Within DFT-r2SCAN, Nb₃Mo (space group Cmmm, no. 65) is found to have a volume of 17.4 Å³/atom. KCaBi (space group P6₃/mmc, no. 194) was studied in r2SCAN+rVV10, where its volume equals 33.1 Å³/atom. In experiments on NaBeSb (P63/mmc), the volume is 23.10 Å³/atom (diffraction). NaBeSb (space group P6₃/mmc, no. 194) was studied in DFT-PBE, where its volume equals 23.4 Å³/atom. Within DFT-r2SCAN, YTh₂As₃ (space group I4/mmm, no. 139) is found to have a volume of 26.4 Å³/atom. Within r2SCAN+rVV10, EuCuSb (space group P6₃/mmc, no. 194) is found to have a volume of 24.1 Å³/atom. Within HSEsol, K2PdICl4 (space group P21/c) is found to have a volume of 29.6 Å³/atom. Within DFT-r2SCAN, Li₂Al (space group F-43m, no. 216) is found to have a volume of 18.1 Å³/atom. Cs4Sn3I2Br10 (space group P4/m) was studied in r2SCAN+rVV10, where its volume equals 37.6 Å³/atom. cubic perovskite SrTaO₃ was studied in DFT-HSE06, where its volume equals 13.0 Å³/atom. Na₂Mn₃F₁₂ (space group R-3, no. 148) was studied in r2SCAN+U, where its volume equals 12.5 Å³/atom. CsIF₆ (space group Cmcm, no. 63) was studied in DFT-PBE, where its volume equals 37.5 Å³/atom. TiP2O7 (space group Pa-3) was studied in DFT-r2SCAN, where its volume equals 13.5 Å³/atom. SrPd₂As₂ (space group I4/mmm, no. 139) was studied in DFT-r2SCAN, where its volume equals 19.9 Å³/atom. Within DFT-r2SCAN, RbTa(BO₃)₂ (space group R-3m, no. 166) is found to have a volume of 13.2 Å³/atom. Within DFT-r2SCAN, Ag₃ReO₅ (space group P-3, no. 147) is found to have a volume of 15.7 Å³/atom. Na₃Gd₂Ir₂O₈ (space group P2, no. 3) was studied in DFT-r2SCAN, where its volume equals 13.4 Å³/atom. perovskite HgTiO₃ (space group R-3c, no. 167) was studied in r2SCANh, where its volume equals 11.3 Å³/atom. Mg₂TiTcO₆ (space group R3, no. 146) was studied in r2SCAN+U, where its volume equals 10.4 Å³/atom. Rb4CrSe3 (space group Cc) was studied in DFT-r2SCAN, where its volume equals 37.9 Å³/atom. MnN₂O₂Cl₄ (space group C2/m, no. 12) was studied in r2SCAN+rVV10, where its volume equals 19.2 Å³/atom. EuPt₂As₂ (space group P4/nmm, no. 129) was studied in DFT-r2SCAN, where its volume equals 19.6 Å³/atom. Mn2WO6 (space group P312) was studied in r2SCAN+U, where its volume equals 11.0 Å³/atom. Within HSEsol, CaThTe₂ (space group P6₃/mmc, no. 194) is found to have a volume of 30.4 Å³/atom. As measured, SnO2 (P42/mnm) has a volume of 11.91 Å³/atom (diffraction). SnO₂ (space group C2/m, no. 12) was studied in DFT-HSE06, where its volume equals 13.9 Å³/atom. Within r2SCAN+U, Cs₃NiO₂(O₂)₂ (space group P-1, no. 2) is found to have a volume of 22.6 Å³/atom. Within DFT-r2SCAN, Li₂ThO₃ (space group Cmmm, no. 65) is found to have a volume of 13.6 Å³/atom. Within r2SCANh, LaBe₂H₇ (space group P4₁2₁2, no. 92) is found to have a volume of 8.0 Å³/atom. Ba₄Bi₄O₁₁ (space group P-1, no. 2) was studied in DFT-r2SCAN, where its volume equals 17.6 Å³/atom. Lu₂HfRe₅Al (space group C2, no. 5) was studied in DFT-r2SCAN, where its volume equals 17.6 Å³/atom. Ba2AsI (space group R-3m) was studied in DFT-HSE06, where its volume equals 42.3 Å³/atom. Experimentally, RhGe (Pnma) has a volume of 15.01 Å³/atom (diffraction). Within DFT-PBE, B20 RhGe (space group P213) is found to have a volume of 15.1 Å³/atom. Within r2SCAN+D3, CuAuI₂ (space group Cmme, no. 67) is found to have a volume of 29.1 Å³/atom.